Computed values

GGA-PBEsol run on TiTaRe2Mo2 in Pm, 2 + 2 superlattice finished: formation enthalpy = -0.05 eV per atom
LDA run on TiCo2Pt in P4/mmm, tetragonal (remark: doubtful) finished: formation enthalpy = -0.60 eV per atom
mBEEF run on Ta4VWMn2 in P4/mmm, 2 + 2 superlattice (remark: doubtful: it includes the strain energy of another functional's geometry) finished: formation enthalpy = -0.07 eV per atom
GGA-PBEsol run on ScFeSiSe in C2/m, monoclinic, superlattice with a 2 + 2 repeat finished: formation enthalpy = -0.72 eV per atom
OFR2 run on Ca4CdSn2 in R-3m, rhombohedral (remark: doubtful: it includes the strain energy of another functional's geometry) finished: formation enthalpy = -0.61 eV per atom
RPA@r²SCAN run on NbMoAs2 in Imm2, orthorhombic, superlattice with a 1 + 1 repeat finished: formation enthalpy = -0.52 eV per atom
SevenNet-0 (machine-learned potential) run on Zr4C3S in Cmmm finished: formation enthalpy = -1.07 eV per atom
PET-OMat-S (machine-learned potential) run on ZnSiSbAs in C2, monoclinic, superlattice with a 3 + 3 repeat finished: formation enthalpy = -0.05 eV per atom
r²SCAN run on BaPbZn2Sb2F2 in P21/m, 2 + 2 superlattice finished: formation enthalpy = -1.48 eV per atom
GGA-PBEsol run on MgFePdPt in Pmmm, orthorhombic, superlattice with a 2 + 2 repeat finished: formation enthalpy = -0.38 eV per atom
WC run on KNaCd2Bi2 in P-3m1 (remark: doubtful: it includes the strain energy of another functional's geometry) finished: formation enthalpy = -0.27 eV per atom
r²SCAN run on ordered Mg0.5Cd0.5Te in P4/mmm, tetragonal finished: formation enthalpy = -0.68 eV per atom
SevenNet-0 (machine-learned potential) run on NpO2F2, two-dimensional crystal (remark: doubtful: it includes the strain energy of another functional's geometry) finished: formation enthalpy = -2.96 eV per atom
HSE run on Rb2KCu3AsP in R3m, rhombohedral finished: formation enthalpy = -0.37 eV per atom
r²SCAN-L run on Co4PtNi in P6/mmm (remark: doubtful: it includes the strain energy of another functional's geometry) finished: formation enthalpy = 0.02 eV per atom
MACE-MPA-0 (machine-learned potential) run on Ti2Co4CuRh in P4/mmm, tetragonal, superlattice with a 2 + 2 repeat finished: formation enthalpy = -0.30 eV per atom
r²SCAN+rVV10 run on Cu3Ag3Al2 in Pmm2, orthorhombic, superlattice with a 1 + 1 repeat finished: formation enthalpy = -0.03 eV per atom
r²SCAN run on HfTiGe in P4/nmm, tetragonal finished: formation enthalpy = -0.74 eV per atom
LDA run on BaSrMg2P2H2 in P3m1, trigonal, superlattice with a 2 + 2 repeat (remark: doubtful: it includes the strain energy of another functional's geometry) finished: formation enthalpy = -0.94 eV per atom
GGA-PBEsol run on chalcopyrite MgSiSb2 finished: formation enthalpy = -0.02 eV per atom
GGA-PBEsol run on HfZrTi2Ir2 in Pmma, 2 + 2 superlattice finished: formation enthalpy = -0.78 eV per atom
r²SCAN+D3(BJ) run on Zr2MoWSe8 in Pm, 2 + 2 superlattice finished: formation enthalpy = -0.94 eV per atom
HSE run on Cu2GeS3 in Imm2, orthorhombic (remark: doubtful: it includes the strain energy of another functional's geometry) finished: formation enthalpy = -0.41 eV per atom; vs experiment: Cu2GeS3 (Cc): formation enthalpy -214 kJ/mol, or -0.369 eV per atom (by electromotive force measurements)
GGA-PBEsol run on BaSrIn2Sn2H2 in Pc, monoclinic, superlattice with a 2 + 2 repeat finished: formation enthalpy = -0.47 eV per atom
MACE-MPA-0 (machine-learned potential) run on ordered TiTa0.5Nb0.5 in Pmm2, orthorhombic, superlattice with a 1 + 1 repeat finished: formation enthalpy = 0.06 eV per atom
vdW-DF-C09 run on SrLiCuO2 in Imma, orthorhombic, superlattice with a 1 + 1 repeat (remark: doubtful: it includes the strain energy of another functional's geometry) finished: formation enthalpy = -1.96 eV per atom
LDA run on ferroelectric LiTaO3 (remark: doubtful: it includes the strain energy of another functional's geometry) finished: formation enthalpy = -3.08 eV per atom; vs experiment: formation enthalpy -1416 kJ/mol (rhombohedral, powder, 298 K, oxide melt solution calorimetry with thermochemical cycle)
LAK run on Pd5Sn in Cmmm finished: formation enthalpy = -0.31 eV per atom
r²SCAN run on CrMoAs4 in P-6m2, hexagonal, superlattice with a 1 + 1 repeat finished: formation enthalpy = -0.07 eV per atom
r²SCAN run on Ir2Co2SiGe in P4mm, tetragonal, superlattice with a 1 + 1 repeat finished: formation enthalpy = -0.22 eV per atom
HSE run on Ta3Fe in Cmcm, orthorhombic finished: formation enthalpy = 0.28 eV per atom
optB88-vdW run on Mn2CoNiSi2 in Pmc21, orthorhombic, superlattice with a 1 + 1 repeat (remark: doubtful: it includes the strain energy of another functional's geometry) finished: formation enthalpy = -0.38 eV per atom